Computed values

When Ca3CoIrO6 [C2/c] is calculated with r²SCAN+U, the distance to the next valence band of its spin is 0.00 eV. When KCrO2 [P63/mmc] is calculated with r²SCAN+U, the Curie Weiss temperature is -21 K. When KCrO2 (R-3m) is measured, the Curie-Weiss temperature is -220 K (from the magnetic susceptibility).